DFT results

formula & space group & system & functional & remark & result & expt. \\
\hline
tetragonal LaThPbSb & P4/mmm, #123 & - & DFT-r2SCAN & - & density 8.48 g/cm³; energy above competing phases 39 meV/atom; cohesive energy 4.78 eV/atom; states at Fermi level 0.29 per eV per atom & - \\
monoclinic NaInTe$_2$O$_8$ & P2/c, #13 & - & DFT-r2SCAN & - & density 5.79 g/cm³; energy above competing phases 61 meV/atom; cohesive energy 3.88 eV/atom & - \\
ZIF(Mg) functionalized with CN at ligand site 2 and having H at sites 4 and 5 & - & - & our DFT code (rVV10) & - & stiffness under even strain 3.82 GPa; static permittivity 3.06; density 0.817 g/cm³ & - \\
monoclinic LuInI$_4$ & C2/m, #12 & - & r2SCAN+rVV10 & - & energy of formation -1.15 eV/atom & - \\
hexagonal CsLuSe$_2$ & P6$_3$/mmc, #194 & - & the study of doping limits (r2SCAN+rVV10, against HSE06's band edges) & - & p-type doping limit above the valence-band top -0.67 eV; n-type doping limit below the conduction-band bottom -0.80 eV & - \\
Si at +0.6% strain with dopant density N_Al = 1 × 10¹⁶ cm⁻³ & - & - & VASP (PBEsol) & the next with an even envelope & splitting to the next level 28.7 meV & - \\
ZrMoRu2As2 & P21/m & - & DFT-PBEsol & - & volume 15.3 Å³/atom & - \\
TbRhSb & Pnma & - & DFT-r2SCAN & - & volume 21.2 Å³/atom & - \\
(001) orthorhombic La$_3$Rh$_4$As$_4$ surface & Pmmm, #47 & - & RPBE & - & adsorption energy of H by RPBE -0.07 eV; adsorption energy of CH3 by RPBE 0.68 eV; adsorption energy of H less that of CH3 by RPBE -0.75 eV & - \\
tetragonal Ac$_2$RhSiAs & P4/nmm, #129 & - & DFT-r2SCAN & - & energy of formation -1.21 eV/atom & - \\
tetragonal Th$_2$GeS & P4/nmm, #129 & - & DFT-PBE & - & volume 25.9 Å³/atom & - \\
LuPt2Si2 & Fmmm & - & DFT-r2SCAN & - & volume 16.9 Å³/atom & LuPt2Si2 (I4/mmm): volume 16.67 Å³/atom (diffraction) \\
orthorhombic Th$_3$Al$_4$ & Immm, #71 & - & DFT-r2SCAN & - & computed band gap 0.00 eV & - \\
hexagonal Be$_4$WO$_7$ & P6$_3$mc, #186 & - & DFT-PBEsol & - & volume 9.1 Å³/atom & - \\
pyrochlore La$_2$Sn$_2$O$_7$ & - & V$_{\mathrm{O}}^{0}$, O-rich & DFT-r2SCAN & - & defect formation energy 4.77 eV & - \\
orthorhombic ZrAsTe & Immm, #71 & - & r2SCAN+rVV10 & - & density 6.85 g/cm³; cohesive energy 4.89 eV/atom; states at Fermi level 0.113 per eV per atom & - \\
thallium-doped SnO with a dopant concentration of 10^16.3 cm⁻³, grown at 400 °C and anion share 1 & - & - & VASP (PBEsol with hybrid band edges) & an upper limit & log10 of the compensating charge per cm³ 12 & - \\
Ti2Nb3Ge3 & P63/mcm & no spin & DFT-r2SCAN & - & density 7.55 g/cm³; cohesive energy 5.63 eV/atom; states at Fermi level 1.214 per eV per atom & - \\
orthorhombic BaCeNi$_2$N$_2$ & Pmn2$_1$, #31 & - & DFT-r2SCAN & - & net moment 0.09 μB/atom & - \\
rhombohedral NiInSn & R$\bar{3}$m, #166 & - & DFT-r2SCAN & - & volume 19.6 Å³/atom & - \\
tetragonal YFeCoSi$_2$ & I$\bar{4}$m2, #119 & - & DFT-r2SCAN & - & energy of formation -0.65 eV/atom & - \\
(112) monoclinic PtAu$_5$Cd surface & Cm, #8 & - & RPBE & - & adsorption energy of H by RPBE -0.37 eV & - \\
20 µm of 2H-Al2AsP, doped to 4e15 cm⁻³ & - & - & Quantum ESPRESSO (PBE) & an upper limit & log10 of the tunnelling current at breakdown -20 A/cm² & - \\
GaSb, doped with 10^18.16 cm⁻³ Zn, grown at 425 °C with anion share 0.7 & - & - & VASP (PBEsol) & - & log10 of the holes per cm³ 18.70; log10 of the solubility per cm³ 20.56; supersaturation -0.779 eV & - \\
trigonal BP & P3m1, #156 & - & DFT-r2SCAN & - & density 2.97 g/cm³; energy above competing phases -290 meV/atom; cohesive energy 5.27 eV/atom & BP (F-43m): density 2.89 g/cm³, cohesive energy 229 kcal/mol (four-coordinate structure) \\
Pd3Rh/Ir(111) at +2% strain, 200 °C & - & - & VASP (RPBE) & - & d-band centre -1.99 eV; lowest exchange energy with the second layer 0.09 eV; CO adsorption energy -1.67 eV; M-CO stretch of atop CO 478 cm⁻¹; C-O stretch of atop CO 2021 cm⁻¹ & - \\
tetragonal BaSO$_4$ & I$\bar{4}$2m, #121 & - & DFT-r2SCAN & - & net moment 0.00 μB/atom & - \\
(10$\bar{1}$0) hexagonal Hf$_2$Se surface & P6$_3$/mmc, #194 & - & DFT-r2SCAN & - & work function 4.07 eV & - \\
orthorhombic Ca$_5$Pd$_2$Ge & Ima2, #46 & - & DFT-r2SCAN & - & net moment 0.00 μB/atom & - \\
monoclinic Nb$_2$NiSi$_2$ & Cm, #8 & - & DFT-r2SCAN & - & volume 14.5 Å³/atom & - \\
rhombohedral Sb$_2$Se$_2$S & R$\bar{3}$m, #166 & - & r2SCAN+rVV10 & - & computed excess of a free layer's least direct gap over its band gap 0.20 eV; depth of a free layer's highest filled level below the vacuum's 5.58 eV; step in the vacuum level across a free layer 0.00 eV; computed excess of a free layer's band gap over the crystal's 0.67 eV; net moment of a free layer 0 μB per nm² & - \\
orthorhombic TiNiSi & Pnma & - & DFT-r2SCAN & - & density 5.75 g/cm³; energy above competing phases -81 meV/atom; cohesive energy 5.54 eV/atom; states at Fermi level 0.12 per eV per atom & - \\